Computed values

Formula, Symmetry, System, Functional, Remark, Highest Γ-point phonon frequency [cm-1], experimental value
CdHgZn2S4, P3m1, -, GGA-PBE, without LO-TO splitting, 317, -
CaF2, Fm-3m, -0.5% uniaxial strain along [001], GGA-PBE, without LO-TO splitting, 312, "unstrained CaF2 (fluorite, Fm-3m): highest zone-centre phonon = 320 cm⁻¹ (Raman spectroscopy)"
CdZnSSe, P3m1, -, GGA-PBEsol, without LO-TO splitting, 298, -
Pb3SnTi2O9, Pmm2, -, SevenNet-l3i5 (machine-learned potential), without LO-TO splitting, 768, -
wurtzite BN, -, -, GGA-PBEsol, without LO-TO splitting, 1116, "BN (hexagonal layered (h-BN), P63/mmc): highest zone-centre phonon = 1365 cm⁻¹ (powder, Raman spectroscopy)"
FeRhPdNi, Pmmm, -, GGA-PBEsol, without LO-TO splitting, 247, -
ordered Ge0.5Si2.5N4, I-4, -, GGA-PBEsol, without LO-TO splitting, 937, -
ScNiSb, F-43m, on the lattice of ScPtSb, GGA-PBEsol, without LO-TO splitting, 190, -
TiSiO4, Cmmm, -, r²SCAN, without LO-TO splitting, 872, -
MnPtPdNi, Pmmm, -, PET-OMat-S (machine-learned potential), without LO-TO splitting, 233, -
RbOH, Cmcm, "(001) biaxial strain, ε_∥ = +2%, ε_⊥ = 0", revPBE, doubtful: it relaxed to a cell whose proportions differ from the given one's by over 8%; without LO-TO splitting, 3603, -
beta-Si3N4, -, +2.4% equibiaxial strain in (0001), GGA-PBEsol, without LO-TO splitting, 997, unstrained Si3N4 (P63/m): highest zone-centre phonon = 1047 cm⁻¹ (Raman)
ordered Sn0.1Si0.4Ge0.5, I-4m2, -, GGA-PBE, without LO-TO splitting, 385, -
Ge5C3, P-43m, -, GFN1-xTB (tight binding), without LO-TO splitting, 509, -
NiAs-type SnCu, -, "ε = -4.5% along [0001], all other strain components zero", LDA, without LO-TO splitting, 325, -
KScFe2O4, P4/mmm, -, PET-OMat-S (machine-learned potential), without LO-TO splitting, 616, -
Cu2ZnTiSe4, I-42m, -, PET-MAD-S 1.6 (machine-learned potential), without LO-TO splitting, 306, -
Cs2SiF6, Fm-3m, on the lattice of Cs2GeF6, GGA-PBEsol, without LO-TO splitting, 706, "unstrained Cs2SiF6 (Fm-3m): highest zone-centre phonon = 723 cm⁻¹ (powder, infrared absorption in Nujol mull)"
TlGaS2, -, "atomically thin sheet, lattice fixed to that of TlGaSe2", PET-OMAD-S (machine-learned potential), without LO-TO splitting, 279, -
B2 CoGa, Pm-3m, +0.8% uniaxial strain along [111], PET-MAD-S 1.6 (machine-learned potential), without LO-TO splitting, 246, -
rutile GeO2, P4_2/mnm, "(001) biaxial strain, ε_∥ = +2.4%, ε_⊥ = 0", r²SCAN, without LO-TO splitting, 797, "unstrained GeO2 (rutile, P42/mnm): highest zone-centre phonon = 870 cm⁻¹ (B2g Raman)"
FeNiSi2O6, R-3, -, MACE-MPA-0 (machine-learned potential), without LO-TO splitting, 998, -
RuO2, P4_2/mnm, -, PET-MAD-S 1.6 (machine-learned potential), without LO-TO splitting, 698, "highest zone-centre phonon = 716 cm⁻¹ (rutile, single crystal, B2g, highest of Raman-active modes only, Raman scattering)"
ThHg2, P6_3/mmc, -3.6% equibiaxial strain in (10-10), r²SCAN, without LO-TO splitting, 135, -
BC2N, P2221, "+2% uniaxial strain along [001], other dimensions held", GGA-PBEsol, without LO-TO splitting, 1219, -
Al2ScInN4, I-4m2, -, GGA-PBEsol, without LO-TO splitting, 642, -
C, -, "atomically thin sheet, +2.4% equibiaxial in-plane strain", GGA-PBE, without LO-TO splitting, 1427, -
MoSiC2, P6_3mc, -, PET-OMat-S (machine-learned potential), without LO-TO splitting, 762, -
InAl2N3, P3m1, lattice fixed to that of GaAl2N3, r²SCAN, without LO-TO splitting, 928, -
Ruddlesden-Popper Ba2SnO4, I4/mmm, -1.2% biaxial strain in the (001) plane, vdW-DF-C09, without LO-TO splitting, 664, -
MoCo3, Pm-3m, lattice fixed to that of TaCo3, SevenNet-0 (machine-learned potential), without LO-TO splitting, 210, -
PbTiO3, Amm2, lattice fixed to that of PbZrO3, GGA-PBE, without LO-TO splitting, 625, "unstrained PbTiO3 (tetragonal perovskite, P4mm): highest zone-centre phonon = 626.8 cm⁻¹ (ceramic, 300 K, unpolarised Raman)"